First-principles data

| Crystal | Symmetry | Method | Remark | Result | observed |
|---|---|---|---|---|---|
| Ta4Se3S5 | Cm | rVV10 | - | theoretical density 7.297 g/cm^3; avg. NN distance r$_{NN}$ 2.528 Å; unit-cell edge length a 24.91 Å; b 3.450 Å; unit-cell parameter c 5.968 Å; β angle of the conventional unit cell 95.78 degrees | - |
| Sr$_2$SnBiO$_6$ | #225 | DFT (r2SCAN) | - | theoretical density 6.694 g/cm^3; avg. NN distance r$_{NN}$ 2.239 Å; unit-cell edge length a 8.407 Å; mean interatomic distance between strontium and its 12 nearest neighbouring atoms 2.973 Å | - |
| La$_6$Pt$_4$NiAuIn$_6$ | #189 | DFT (r2SCAN) | - | theoretical density 9.866 g/cm^3; avg. NN distance r$_{NN}$ 2.924 Å; unit-cell edge length a 7.720 Å; unit-cell parameter c 8.342 Å; mean interatomic distance between nickel and its 6 nearest neighbouring atoms 2.726 Å; mean interatomic distance between gold and its 6 nearest neighbouring atoms 2.872 Å | - |
| ordered NbMo$_{0.5}$W$_{2.5}$ | #71 | DFT (r2SCAN) | - | theoretical density 15.29 g/cm^3; avg. NN distance r$_{NN}$ 2.753 Å; unit-cell edge length a 3.194 Å; b 4.519 Å; unit-cell parameter c 18.08 Å; mean interatomic distance between molybdenum and its 8 nearest neighbouring atoms 2.768 Å | - |
| NaLiB$_{12}$C$_2$ | #6 | DFT-PBEsol | - | theoretical density 2.482 g/cm^3; avg. NN distance r$_{NN}$ 1.736 Å; unit-cell edge length a 5.321 Å; b 4.719 Å; unit-cell parameter c 5.483 Å; β angle of the conventional unit cell 116.8 degrees | - |
| Sr$_2$SbNO$_3$ | #63 | hybrid DFT (HSE06) | - | theoretical density 5.823 g/cm^3; avg. NN distance r$_{NN}$ 2.137 Å; unit-cell edge length a 12.47 Å; b 5.730 Å; unit-cell parameter c 5.730 Å; mean interatomic distance between antimony and its 6 nearest neighbouring atoms 2.020 Å | - |
| Sr4Ti2MoRuO12 | #139 | DFT (r2SCAN) | - | theoretical density 5.726 g/cm^3; avg. NN distance r$_{NN}$ 2.096 Å; unit-cell edge length a 7.886 Å; unit-cell parameter c 7.790 Å; mean interatomic distance between ruthenium and its 6 nearest neighbouring atoms 2.019 Å; mean interatomic distance between molybdenum and its 6 nearest neighbouring atoms 1.930 Å | - |
| In$_4$Al$_2$B$_2$SbAs$_7$ | #8 | DFT (r2SCAN) | - | theoretical density 5.158 g/cm^3; avg. NN distance r$_{NN}$ 2.344 Å; unit-cell edge length a 14.19 Å; b 8.052 Å; unit-cell parameter c 8.077 Å; β angle of the conventional unit cell 124.5 degrees | - |
| V$_2$SnPtS$_7$Te | #8 | DFT (r2SCAN) | - | theoretical density 4.959 g/cm^3; avg. NN distance r$_{NN}$ 2.401 Å; unit-cell edge length a 11.74 Å; b 6.995 Å; unit-cell parameter c 7.282 Å; β angle of the conventional unit cell 120.7 degrees | - |
| Be2SnSiSb3As | P1 | DFT (r2SCAN) | - | theoretical density 5.045 g/cm^3; avg. NN distance r$_{NN}$ 2.405 Å; unit-cell edge length a 5.837 Å; b 5.841 Å; unit-cell parameter c 7.142 Å; mean interatomic distance between arsenic and its 4 nearest neighbouring atoms 2.406 Å | - |
| Ge6TeS5 | Cm | DFT-PBEsol | - | theoretical density 4.857 g/cm^3; avg. NN distance r$_{NN}$ 2.554 Å; unit-cell edge length a 6.864 Å; b 11.50 Å; unit-cell parameter c 6.629 Å; β angle of the conventional unit cell 108.9 degrees | - |
| Li2CdSiTe2Se2 | C2 | hybrid DFT (HSE06) | - | theoretical density 4.369 g/cm^3; avg. NN distance r$_{NN}$ 2.456 Å; unit-cell edge length a 13.32 Å; b 5.994 Å; unit-cell parameter c 5.956 Å; β angle of the conventional unit cell 114.9 degrees | - |
| CdZn$_5$Se$_4$TeS | #143 | DFT-PBEsol | - | theoretical density 5.371 g/cm^3; avg. NN distance r$_{NN}$ 2.427 Å; unit-cell edge length a 7.011 Å; unit-cell parameter c 6.644 Å; mean interatomic distance between tellurium and its 4 nearest neighbouring atoms 2.622 Å; mean interatomic distance between sulfur and its 4 nearest neighbouring atoms 2.342 Å | - |
| Fr$_4$Na$_3$LiTe$_4$ | #121 | hybrid DFT (HSE06) | - | theoretical density 5.038 g/cm^3; avg. NN distance r$_{NN}$ 3.360 Å; unit-cell edge length a 7.512 Å; unit-cell parameter c 17.27 Å; mean interatomic distance between sodium and its 4 nearest neighbouring atoms 3.149 Å; mean interatomic distance between lithium and its 4 nearest neighbouring atoms 3.031 Å | - |
| Cs$_2$H$_4$AsPO$_8$ | #5 | hybrid DFT (HSE06) | - | theoretical density 3.326 g/cm^3; avg. NN distance r$_{NN}$ 1.477 Å; unit-cell edge length a 11.12 Å; b 7.854 Å; unit-cell parameter c 7.995 Å; β angle of the conventional unit cell 133.9 degrees | - |
| La$_4$FeOsRh$_2$Si$_8$ | #8 | DFT (r2SCAN) | - | theoretical density 6.806 g/cm^3; avg. NN distance r$_{NN}$ 2.562 Å; unit-cell edge length a 8.488 Å; b 8.208 Å; unit-cell parameter c 8.888 Å; β angle of the conventional unit cell 103.8 degrees | - |
| ordered Zn$_{0.75}$Hg$_{0.25}$Se | #8 | DFT (r2SCAN) | - | theoretical density 6.081 g/cm^3; avg. NN distance r$_{NN}$ 2.480 Å; unit-cell edge length a 15.19 Å; b 4.076 Å; unit-cell parameter c 7.088 Å; β angle of the conventional unit cell 117.5 degrees | - |
| AgNi$_3$PdSn | #160 | DFT (r2SCAN) | - | theoretical density 9.904 g/cm^3; avg. NN distance r$_{NN}$ 2.553 Å; unit-cell edge length a 4.760 Å; unit-cell parameter c 13.05 Å; mean interatomic distance between nickel and its 6 nearest neighbouring atoms 2.444 Å; mean interatomic distance between palladium and its 6 nearest neighbouring atoms 2.573 Å | - |
| V$_3$Rh$_5$ | #38 | DFT (r2SCAN) | - | theoretical density 10.32 g/cm^3; avg. NN distance r$_{NN}$ 2.616 Å; unit-cell edge length a 4.290 Å; b 5.395 Å; unit-cell parameter c 9.274 Å; mean interatomic distance between vanadium and its 12 nearest neighbouring atoms 2.666 Å | a = 4.32, b = 5.42, c = 9.276 Å (on the paper's own axes) |
| Mg3ZnGe2Si2O12 | P1 | DFT (r2SCAN) | - | theoretical density 4.182 g/cm^3; avg. NN distance r$_{NN}$ 1.747 Å; unit-cell edge length a 5.077 Å; b 6.517 Å; unit-cell parameter c 6.538 Å; mean interatomic distance between magnesium and its 6 nearest neighbouring atoms 2.110 Å | - |
| Y2Ru4BCP2 | C2/m | DFT (r2SCAN) | - | theoretical density 7.494 g/cm^3; avg. NN distance r$_{NN}$ 2.138 Å; unit-cell edge length a 10.96 Å; b 3.823 Å; unit-cell parameter c 7.052 Å; β angle of the conventional unit cell 90.57 degrees | - |
| BaSrZrS$_2$Te$_2$ | #63 | hybrid DFT (HSE06) | - | theoretical density 4.922 g/cm^3; avg. NN distance r$_{NN}$ 2.863 Å; unit-cell edge length a 7.052 Å; b 17.24 Å; unit-cell parameter c 7.052 Å; mean interatomic distance between barium and its 9 nearest neighbouring atoms 3.478 Å | - |
| Zr$_2$TiGaC | #63 | DFT (r2SCAN) | - | theoretical density 6.215 g/cm^3; avg. NN distance r$_{NN}$ 2.340 Å; unit-cell edge length a 3.338 Å; b 11.66 Å; unit-cell parameter c 8.571 Å; mean interatomic distance between titanium and its 2 nearest neighbouring atoms 2.217 Å | - |
| Ag$_3$ScAl$_2$O$_6$ | #12 | DFT (r2SCAN) | - | theoretical density 6.045 g/cm^3; avg. NN distance r$_{NN}$ 1.983 Å; unit-cell edge length a 5.173 Å; b 8.961 Å; unit-cell parameter c 6.384 Å; β angle of the conventional unit cell 105.7 degrees | - |
| InSbNb2O8 | C2 | hybrid DFT (HSE06) | - | theoretical density 6.298 g/cm^3; avg. NN distance r$_{NN}$ 1.961 Å; unit-cell edge length a 6.972 Å; b 11.09 Å; unit-cell parameter c 4.924 Å; β angle of the conventional unit cell 130.3 degrees | - |
| Cs$_2$LiAgBr$_2$Cl$_2$ | #25 | hybrid DFT (HSE06) | - | theoretical density 3.814 g/cm^3; avg. NN distance r$_{NN}$ 2.825 Å; unit-cell edge length a 5.023 Å; b 5.271 Å; unit-cell parameter c 10.05 Å; average distance from Br to the nearest atom 2.618 Å | - |
| SrCaZr$_2$O$_6$ | #121 | hybrid DFT (HSE06) | - | theoretical density 5.001 g/cm^3; avg. NN distance r$_{NN}$ 2.174 Å; mean interatomic distance between strontium and its 8 nearest neighbouring atoms 2.740 Å; mean interatomic distance between calcium and its 8 nearest neighbouring atoms 2.660 Å | - |
| CdHg$_6$SeTe$_4$S$_2$ | #8 | DFT (r2SCAN) | - | theoretical density 7.393 g/cm^3; avg. NN distance r$_{NN}$ 2.662 Å; unit-cell edge length a 32.01 Å; b 4.484 Å; unit-cell parameter c 6.285 Å; β angle of the conventional unit cell 101.2 degrees | - |
| Ta$_6$WCo$_5$ | #71 | DFT-PBEsol | not the ground state | theoretical density 14.94 g/cm^3; avg. NN distance r$_{NN}$ 2.634 Å; unit-cell edge length a 4.354 Å; b 6.137 Å; unit-cell parameter c 13.01 Å; mean interatomic distance between tantalum and its 14 nearest neighbouring atoms 2.836 Å | - |
| BiSbS$_4$ | #8 | HSE06+D3 | - | theoretical density 5.275 g/cm^3; avg. NN distance r$_{NN}$ 2.358 Å; unit-cell edge length a 15.50 Å; b 3.959 Å; unit-cell parameter c 11.61 Å; β angle of the conventional unit cell 125.8 degrees | - |
| NaAgBi$_2$W$_4$O$_{16}$ | #8 | hybrid DFT (HSE06) | - | theoretical density 7.810 g/cm^3; avg. NN distance r$_{NN}$ 1.912 Å; unit-cell edge length a 10.26 Å; b 11.16 Å; unit-cell parameter c 7.277 Å; β angle of the conventional unit cell 128.1 degrees | - |
| RbCaVI$_2$Cl$_4$ | #5 | DFT (r2SCAN) | - | theoretical density 3.074 g/cm^3; avg. NN distance r$_{NN}$ 2.622 Å; unit-cell edge length a 7.165 Å; b 11.66 Å; unit-cell parameter c 7.457 Å; β angle of the conventional unit cell 97.47 degrees | - |